DFT results

At the GGA-PBEsol level, ScPb2NbO6 [Pmm2, no. 25] shows a lattice constant a of 4.002 Å, a lattice constant b of 8.059 Å, a lattice constant c of 4.232 Å, a density of 7.886 g/cm³, a mean distance to the nearest neighbour of 2.038 Å and a shortest distance from O to its first shell of neighbours of 1.825 Å.

According to PBE+U, Li3Co3TeO8 [C2/m, no. 12] has a lattice constant a of 10.40 Å, a lattice constant b of 6.125 Å, a lattice constant c of 6.043 Å and a β of the conventional cell of 124.9 °.

According to GGA-PBEsol, ordered Zr0.75Hf0.25O2 [P-4m2, no. 115] ((110) plane strained biaxially by +1.5%) has a lattice constant a of 3.590 Å, a lattice constant c of 10.48 Å, a density of 7.131 g/cm³, a mean distance to the nearest neighbour of 2.068 Å, a shortest distance from O to its first shell of neighbours of 2.068 Å and a longest distance from O to its first shell of neighbours of 2.070 Å.

In the lab, VNi2 (Immm) shows a = 2.559, b = 3.549, c = 7.641 Å (diffraction, on the paper's own axes). At the GGA-PBEsol level, Pt2Mo-type VNi2 [Immm, no. 71] ((010) plane strained biaxially by +1.5%) shows a lattice constant a of 2.535 Å, a lattice constant b of 3.448 Å, a lattice constant c of 7.618 Å, a density of 8.398 g/cm³, a mean distance to the nearest neighbour of 2.487 Å and a shortest distance from Ni to its first shell of neighbours of 2.485 Å.

At the GGA-PBEsol level, TaW2MoN4 [P3m1] (+2.4% biaxial strain in the (0001) plane) shows a lattice constant a of 3.040 Å, a lattice constant c of 12.22 Å, a density of 11.90 g/cm³, a mean distance to the nearest neighbour of 1.967 Å, a shortest distance from W to its first shell of neighbours of 1.950 Å and a longest distance from W to its first shell of neighbours of 2.088 Å.

According to GGA-PBE, TiSi2O6 [C222] has a lattice constant a of 5.200 Å, a lattice constant b of 9.514 Å, a lattice constant c of 5.874 Å, a density of 2.286 g/cm³, a mean distance to the nearest neighbour of 1.658 Å and a shortest distance from O to its first shell of neighbours of 1.634 Å.

As measured, unstrained Zr2Fe3Ge (MgZn2 type, P63/mmc) has a = 5.02, c = 8.169 Å. According to GGA-PBE, Zr2Fe3Ge [P63/mmc] (+3% uniaxial strain along [0001]) has a lattice constant a of 4.984 Å, a lattice constant c of 8.437 Å, a density of 7.733 g/cm³, a mean distance to the nearest neighbour of 2.613 Å, a shortest distance from Fe to its first shell of neighbours of 2.413 Å and a longest distance from Fe to its first shell of neighbours of 3.019 Å.

At the GGA-PBEsol level, a sheet of TiNI (uniaxial ε = +4% along the shortest lattice translation) shows a lattice constant a of 3.633 Å, a lattice constant b of 3.894 Å, a mean distance to the nearest neighbour of 2.268 Å, a height between the outermost atoms of 5.684 Å, a shortest distance from N to its first shell of neighbours of 1.988 Å and a longest distance from N to its first shell of neighbours of 2.049 Å.

At the PBE+U level, RbCrS2O6 [P6_3mc, no. 186] shows a lattice constant a of 5.269 Å and a lattice constant c of 13.44 Å.

At the GGA-PBEsol level, Co2Ni3Cu2 [Cm, no. 8] ([001] axis strained uniaxially by -0.8%) shows a lattice constant a of 8.215 Å, a lattice constant b of 2.468 Å, a lattice constant c of 7.367 Å, a density of 9.406 g/cm³, a mean distance to the nearest neighbour of 2.426 Å and a shortest distance from Cu to its first shell of neighbours of 2.457 Å.

According to PBE+U, SrFeCo4O7 [Cmc21] has a lattice constant a of 6.209 Å, a lattice constant b of 10.51 Å and a lattice constant c of 9.907 Å.

At the PBE+D3(BJ) level, ordered MoS1.5Se0.5 [Imm2, no. 44] ((001) plane strained biaxially by +3%) shows a lattice constant a of 3.275 Å, a lattice constant b of 25.27 Å, a lattice constant c of 5.457 Å, a density of 5.397 g/cm³, a mean distance to the nearest neighbour of 2.415 Å and a shortest distance from S to its first shell of neighbours of 2.383 Å.

In experiments on BaTiO3 (Amm2), a = 3.983, b = 5.675, c = 5.692 Å (neutron diffraction, on the paper's own axes). In experiments on unstrained BaTiO3 (tetragonal, P4mm), the density is 6.08 g/cm³ (293 K). At the LDA level, orthorhombic BaTiO3 ((001) plane strained biaxially by +1%) shows a lattice constant a of 3.974 Å, a lattice constant b of 5.661 Å, a lattice constant c of 5.586 Å, a density of 6.162 g/cm³, a mean distance to the nearest neighbour of 2.067 Å and a shortest distance from O to its first shell of neighbours of 1.872 Å.

Experimentally, Si3N4 (P63/m) has a = 7.595, c = 2.902 Å (β, X-ray diffraction) and a density of 3200 kg/m³ (β). At the GGA-PBE level, β-Si3N4 shows a lattice constant a of 7.661 Å, a lattice constant c of 2.925 Å, a density of 3.134 g/cm³ and a mean distance to the nearest neighbour of 1.744 Å.

At the GGA-PBEsol level, InGaAlAs3 [Pmm2, no. 25] ([001] axis strained uniaxially by -0.75%) shows a lattice constant a of 4.120 Å, a lattice constant b of 12.38 Å, a lattice constant c of 5.766 Å, a density of 4.928 g/cm³, a mean distance to the nearest neighbour of 2.486 Å and a shortest distance from As to its first shell of neighbours of 2.450 Å.

At the GGA-PBEsol level, ordered In0.5Ga0.25Al0.25N [I-4, no. 82] ((001) plane strained biaxially by -1.5%) shows a lattice constant a of 4.661 Å, a lattice constant c of 9.451 Å, a density of 6.184 g/cm³, a mean distance to the nearest neighbour of 1.964 Å, a shortest distance from Al to its first shell of neighbours of 1.893 Å and a longest distance from Al to its first shell of neighbours of 1.893 Å.

According to GGA-PBE, ordered In0.5Al0.5As0.5Sb0.5 [Pmm2, no. 25] ((001) plane strained biaxially by +1%) has a lattice constant a of 4.388 Å, a lattice constant b of 4.431 Å, a lattice constant c of 6.121 Å, a density of 4.722 g/cm³, a mean distance to the nearest neighbour of 2.623 Å and a shortest distance from Al to its first shell of neighbours of 2.556 Å.

In experiments on SiSe2 (Ibam), a = 5.998 Å (structure determination, on the paper's own axes). In experiments on unstrained SiSe2 (Ibam), the density is 3.65 g/cm³. At the r2SCAN+D3(BJ) level, orthorhombic SiSe2 ((100) plane strained biaxially by +1%) shows a lattice constant a of 5.907 Å, a lattice constant b of 9.768 Å, a lattice constant c of 5.897 Å, a density of 3.631 g/cm³, a mean distance to the nearest neighbour of 2.284 Å and a shortest distance from Si to its first shell of neighbours of 2.284 Å.

According to GGA-PBEsol, CoNi2CuAl4 [Pmmm, no. 47] has a lattice constant a of 2.862 Å, a lattice constant b of 5.745 Å, a lattice constant c of 5.781 Å, a density of 6.075 g/cm³, a mean distance to the nearest neighbour of 2.474 Å and a shortest distance from Co to its first shell of neighbours of 2.475 Å.

According to rev-vdW-DF2, CuGe2SnO5 [P3m1, no. 156] ([1-100] axis strained uniaxially by +1.5%) has a lattice constant a of 3.203 Å, a lattice constant c of 15.15 Å, a density of 5.085 g/cm³, a mean distance to the nearest neighbour of 2.016 Å, a shortest distance from Sn to its first shell of neighbours of 2.094 Å and a longest distance from Sn to its first shell of neighbours of 2.135 Å.

At the GGA-PBEsol level, Cd2ZnS3 [P3m1, no. 156] shows a lattice constant a of 4.000 Å, a lattice constant c of 9.909 Å, a density of 4.674 g/cm³ and a mean distance to the nearest neighbour of 2.421 Å.

Experiment gives MgSe (Fm-3m) a = 5.462 Å (rock salt) and a density of 4.2 g/cm³ (rock salt). According to GGA-PBE, NaCl-type MgSe has a lattice constant a of 5.504 Å, a density of 4.113 g/cm³ and a mean distance to the nearest neighbour of 2.752 Å.

According to GGA-PBEsol, ordered TiTa0.5Nb0.5O4 [Pm, no. 6] has a lattice constant a of 4.728 Å, a lattice constant b of 2.962 Å, a lattice constant c of 9.476 Å, a density of 6.227 g/cm³, a mean distance to the nearest neighbour of 1.968 Å and a β of the conventional cell of 90.05 °.

As measured, CaPd2P2 (I4/mmm) has a = 4.145 Å (ThCr2Si2 type, X-ray powder diffraction). According to r²SCAN, CaPd2P2 [I4/mmm, no. 139] has a lattice constant a of 4.144 Å, a lattice constant c of 9.704 Å, a density of 6.277 g/cm³ and a mean distance to the nearest neighbour of 2.479 Å.